Computed values

At the PET-OMAD-S (machine-learned potential) level, trigonal NbTiSr2Se6 in P-3m1 shows a lowest ω_opt(Γ) (< 0 if imaginary) of -64.13 cm^-1.

According to MACE-MPA-0 (machine-learned potential), cubic AlZnPdLu in F-43m has a lowest ω_opt(Γ) (< 0 if imaginary) of 77.49 cm^-1.

According to DFT (PBEsol), a 2D form of Sc2PbTe4 has a lowest ω_opt(Γ) (< 0 if imaginary) of 36.75 cm^-1.

At the PET-OMat-S (machine-learned potential) level, tetragonal Ni6PtMn in P4/mmm shows a lowest ω_opt(Γ) (< 0 if imaginary) of 116.2 cm^-1.

According to MACE-MPA-0 (machine-learned potential), trigonal Al3As2Sb in P3m1 has a lowest ω_opt(Γ) (< 0 if imaginary) of 55.24 cm^-1.

At the DFT (PBEsol) level, TaNbCN in P3m1 (-3.6% biaxial strain in the (10-10) plane) shows a lowest ω_opt(Γ) (< 0 if imaginary) of 101.0 cm^-1.

According to SevenNet-0 (machine-learned potential), orthorhombic TaBiCa2O6 in Pmm2 has a lowest ω_opt(Γ) (< 0 if imaginary) of -146.6 cm^-1.

According to WC, tetragonal CrLi2Se2 in P-4m2 has a lowest ω_opt(Γ) (< 0 if imaginary) of 88.79 cm^-1.

According to GFN1-xTB (tight binding), hexagonal Ge3Si in P-6m2 (+2% axial strain in the [0001] direction) has a lowest ω_opt(Γ) (< 0 if imaginary) of 44.77 cm^-1.

At the DFT-LDA level, tetragonal Si2CGe in I-42d (+1.5% biaxial strain parallel to (100)) shows a lowest ω_opt(Γ) (< 0 if imaginary) of 156.1 cm^-1.

At the MACE-MPA-0 (machine-learned potential) level, CdVO3 in Cmcm shows a lowest ω_opt(Γ) (< 0 if imaginary) of 61.24 cm^-1.

At the DFT (PBE) level, hexagonal HfZrN2 in P-6m2 shows a lowest ω_opt(Γ) (< 0 if imaginary) of 149.7 cm^-1.

At the DFT (PBEsol) level, cubic cesium cadmium chloride in Pm-3m (+2% biaxial strain parallel to (001)) shows a lowest ω_opt(Γ) (< 0 if imaginary) of 46.31 cm^-1, a mean high-frequency relative permittivity of 3.547, a polarization-averaged long-wavelength refractive index of 1.883 and a birefringence (ne − no) of 0.003. When unstrained CsCdCl3 (P63/mmc) is measured, the refractive index is 1.737 (at 589 nm, in the basal plane, grain immersion in white light).

At the DFT-LDA level, cubic Ir3Cr in Pm-3m shows a lowest ω_opt(Γ) (< 0 if imaginary) of 125.1 cm^-1.

According to DFT (PBEsol), Al4SbP3 in P-43m (+1% uniaxial strain along [001]) has a lowest ω_opt(Γ) (< 0 if imaginary) of 96.70 cm^-1.

At the PET-OMAD-S (machine-learned potential) level, CaHg5 in P6/mmm shows a lowest ω_opt(Γ) (< 0 if imaginary) of -32.91 cm^-1.

According to DFT (PBEsol), rhombohedral PtSn3S8 in R-3m (-0.8% biaxial strain parallel to (0001)) has a lowest ω_opt(Γ) (< 0 if imaginary) of 66.08 cm^-1.

At the DFT (PBE) level, ZrGa2-type Al2Ti (-2.4% biaxial strain parallel to (001)) shows a lowest ω_opt(Γ) (< 0 if imaginary) of 229.3 cm^-1.

At the Tersoff (force field) level, SiGe in Ama2 (+0.8% uniaxial strain along [100]) shows a lowest ω_opt(Γ) (< 0 if imaginary) of 124.8 cm^-1.

At the GFN1-xTB (tight binding) level, orthorhombic NbMo3Se8 in Pmm2 shows a lowest ω_opt(Γ) (< 0 if imaginary) of 11.99 cm^-1.

According to PET-MAD-S 1.6 (machine-learned potential), rhombohedral V2Zr2HfN5 in R-3m has a lowest ω_opt(Γ) (< 0 if imaginary) of 85.72 cm^-1.

According to PBE+D3(BJ), rhombohedral Cd2PI in R3m (-1% biaxial strain parallel to (0001)) has a lowest ω_opt(Γ) (< 0 if imaginary) of 32.62 cm^-1.

According to MACE-MPA-0 (machine-learned potential), tetragonal Al2NP in P-4m2 has a lowest ω_opt(Γ) (< 0 if imaginary) of 204.0 cm^-1.

According to DFT (PBE), orthorhombic WTi in Cmmm (+1.6% biaxial strain parallel to (010)) has a lowest ω_opt(Γ) (< 0 if imaginary) of 140.9 cm^-1.